According to GGA-PBEsol, PtPdFeMg (space group Pmmm) has a net magnetic moment μ of 0.87 μ_B/atom.

At the PET-MAD-S 1.6 (machine-learned potential) level, Ag2ZnGa2S5 (space group Cm) (-0.5% biaxial strain in the (001) plane) shows a volume per atom of 21.0 Å^3/atom.

According to r2SCAN+D4, C4H5BrN2O (space group P-1) (external pressure of 2 GPa) has a direction-averaged hole mass mh (harmonic mean) of 2.614 m₀.

According to vdW-DF2, Y3PS2 (space group C2/m) (Immm configuration) has a DOS within ~0.4 eV of EF of 0.387 states/eV per atom.

According to r²SCAN, Al2YLaO6 (space group P4/mmm) has an E_form of -3.63 eV/atom.

According to r2SCAN+D3(BJ), C20H8N2S4 (space group P21) (remark: doubtful: it relaxed to a cell whose proportions differ from the given one's by over 8%) has a volume per atom of 11.9 Å^3/atom. Experiment gives C20H8N2S4 (P21) a volume of 12.16 Å³/atom (298 K, diffraction).

At the GGA-PBEsol level, GaAlLa2O6 (space group R-3) shows a k (193 nm) of 0.815.

At the HSE level, Cs2HfClBr5 (space group I4mm) shows a volume per atom of 37.5 Å^3/atom.